Computed values

Cd4Mg2S3Se3 [P3m1, no. 156], external pressure of 2 GPa
functional: r²SCAN
cell volume per atom: 25.4 A^3/atom

Ba3Si6N2O12 [P-3, no. 147], +2% strain applied along the [1-100] axis
functional: r²SCAN
cell volume per atom: 13.9 A^3/atom

ZnMg2O3 [P-3m1, no. 164]
functional: RPBE+D4
cell volume per atom: 9.6 A^3/atom

MgNaAs [P4/nmm, no. 129], external pressure of 2 GPa
functional: PET-OMAD-S (machine-learned potential)
cell volume per atom: 21.6 A^3/atom
experiment: MgNaAs (P4/nmm) at ambient pressure: volume 23.18 Å³/atom (diffraction)

NbTiBa2O6 [P4/mmm, no. 123], under biaxial strain of -1% in the (001) plane
functional: PET-OMat-S (machine-learned potential)
cell volume per atom: 13.6 A^3/atom

rocksalt hafnium nitride, under biaxial strain of +2.25% in the (001) plane
functional: r²SCAN
cell volume per atom: 11.9 A^3/atom
experiment: unstrained HfN (Fm-3m): volume 11.53 Å³/atom (diffraction)

Ru4CoPtNi2 [P4/mmm]
functional: GGA-PBEsol
cell volume per atom: 12.5 A^3/atom

Ga2AlPAs2 [P3m1]
functional: PET-OMAD-S (machine-learned potential)
cell volume per atom: 21.9 A^3/atom

NbRb2PAs [Immm, no. 71]
functional: GGA-PBEsol
cell volume per atom: 31.1 A^3/atom

In2AlN3 [P-6m2, no. 187]
functional: PBE+D3(BJ)
cell volume per atom: 18.1 A^3/atom

CsNbO3 (cesium niobate) [R3m, no. 160]
functional: GGA-PBE
cell volume per atom: 15.9 A^3/atom
experiment: CsNbO3 (P21/c): volume 18.67 Å³/atom (diffraction)

Ge2TeS [P4/mmm, no. 123]
functional: GGA-PBE
cell volume per atom: 23.8 A^3/atom

ZrSrO2Se [P4/mmm, no. 123]
functional: r2SCAN+D3(BJ)
cell volume per atom: 18.8 A^3/atom

Sr3Nb2TiO9 [P-3m1], +0.75% uniaxial strain along [0001]
functional: MACE-MPA-0 (machine-learned potential)
cell volume per atom: 13.2 A^3/atom

Mn6PtNiN2 [P4/mmm]
functional: GGA-PBE
cell volume per atom: 10.6 A^3/atom

GeSbSe [Pnna, no. 52], under biaxial strain of +1.5% in the (001) plane
functional: PET-OMAD-S+D3(BJ) (machine-learned potential)
cell volume per atom: 26.7 A^3/atom